Computed values

Calculations on Sr<sub>2</sub>MgF<sub>6</sub> (space group I4/mmm) with r²SCAN+rVV10 yield a calculated band gap of 7.64 eV.

With r²SCAN+rVV10, we obtain for SrIrAl (space group P4/nmm) a crystallographic density D<sub>x</sub> of 6.97 g/cc, an E<sub>compound</sub> − E<sub>competing</sub> phases of 66 meV atom⁻¹, a cohesive energy (E<sub>coh</sub>) of 5.04 eV atom⁻¹ and a Fermi-level density of states of 0.25 per eV per atom.

With r²SCAN, we obtain for Ru<sub>3</sub>Zn (space group C2/m) a cell volume per atom of 13.6 Å³/atom.

With r²SCAN, we obtain for the ZrCoSi(201) surface (space group Pnma) a work function Φ of 3.89 eV.

Calculations on CaY<sub>3</sub>CuAu<sub>3</sub>Si<sub>4</sub> (space group P6<sub>3</sub>/mmc) with GGA-PBEsol yield a shear elastic modulus of 49 GPa and a modulus of elasticity of 126 GPa.

With r²SCAN, we obtain for the (01-12) surface of AgAlF6 (space group R-3) a VBM depth below vacuum (semi-local functional) of 9.58 eV and an electron affinity (semilocal DFT) of 8.23 eV.

With r²SCAN+U, we obtain for ZnNiPt<sub>3</sub>O<sub>8</sub> (space group R-3m) a maximum local magnetic moment of 1.71 μ_B, a J<sub>s</sub> of 0.00 T and an energy change from FM to the most stable non-FM ordering of -9 meV per magnetic atom.

With r²SCAN+rVV10, we obtain for cubic sodium antimonide a cell volume per atom of 25.6 Å³/atom. Experiment gives Na3Sb (P63/mmc) a volume of 29.48 Å³/atom (diffraction).